GGA-PBE run on Sr2SnTiO6 (strontium tin titanium oxide) (space group #99) finished: average high-frequency dielectric constant = 4.732, long-wavelength index of refraction (isotropic average) = 2.175, refractive index difference n_e − n_o = -0.049
GGA-PBE run on ZrTa2C3 (space group C2/m), Sc substituting for Zr, 25% Sc finished: density of electronic states g(E) within roughly 0.4 eV on either side of the Fermi level = 0.270 states/eV per atom
GGA-PBEsol run on VS2 (space group P42/mnm) finished: E_form = -0.85 eV/atom
PBE0@PBE run on Ag3PS4 (space group #31), (100) surface plane, 3.8 Å slab finished: calculated lowest direct bandgap = 3.603 eV [measured: bulk Ag3PS4 (Pmn21): optical gap = 2.43 eV (at room temperature, by diffuse reflectance)]
PET-OMat-S+D3(BJ) (machine-learned potential) run on ordered In0.25Ga0.75Se (space group #8), nanosheet, 2 layers thick finished: cleavage energy = 0.31 J/m²
LAK run on Bi3Sb3Se4Te5, Se_Te^0 center (site 5 of 5) in a sheet, 30-atom host supercell (remark: doubtful) finished: conduction band minimum below the vacuum level = 4.15 eV
GGA-PBEsol run on Si3C (space group Pmn21), (100) surface, 10.0 Å film finished: surface energy per unit area = 1.26 J/m²
GGA-PBE run on AlIn4PAs4 (space group #160) finished: unit cell dimension a = 4.278 Å, c lattice constant = 52.44 Å, density = 4.898 g/cm³, mean nearest-neighbour (NN) spacing = 2.588 Å, shortest interatomic contact = 2.477 Å
PET-OMAD-S (machine-learned potential) run on Mg4SnGeSi2N8 (space group P1) finished: cell volume per atom = 11.7 Å³ per atom
HSE06@PBE run on RbAsF6 (space group #148), (11-20) surface plane, 7.6 Å slab finished: conduction band minimum below the vacuum level = 3.07 eV
r2SCAN+rVV10 run on LuSc3Au4Sn4 (space group P-43m) (remark: doubtful: the gap is so narrow that the bands may be inverted) finished: hole effective mass (harmonic mean over directions) = 0.315 m_0
GGA-PBE run on ScVC2 (space group R-3m), (11-20) surface, 4.6 Å film finished: work function = 3.95 eV
GGA-PBE run on GaBSb2 (space group #160), Ge_Ga center, 14.3% Ge doping (remark: doubtful) finished: density of electronic states g(E) within roughly 0.4 eV on either side of the Fermi level = 0.168 states/eV per atom
GGA-PBE run on ScNbInC (scandium niobium indium carbide) (space group #187) finished: density of electronic states g(E) within roughly 0.4 eV on either side of the Fermi level = 0.396 states/eV per atom
AM05 run on Ruddlesden–Popper NiK2F4, Mg_Ni center, site fraction 1/4 (remark: doubtful: it includes the strain energy of another functional's geometry) finished: substitution energy = -5.53 eV
GGA-PBEsol run on L10 FeNi, Va_Fe^0 center, 32-atom host supercell finished: density of electronic states g(E) within roughly 0.4 eV on either side of the Fermi level = 0.859 states/eV per atom, electron spin polarization in an energy window around E_F = -31.48 %, total magnetic moment per cell = 48.44 μB, max. atomic spin moment m_s = 2.705 μB